Simulation summary

crystal	symmetry	experiment	method	calculated lowest direct bandgap [eV]
GaAl3N4	P-4m2	GaAl3N4 (alloy, P63mc): band gap = 5.2 eV (film, doped, 295 K, photoluminescence)	GW (G0W0 from HSE06)	5.038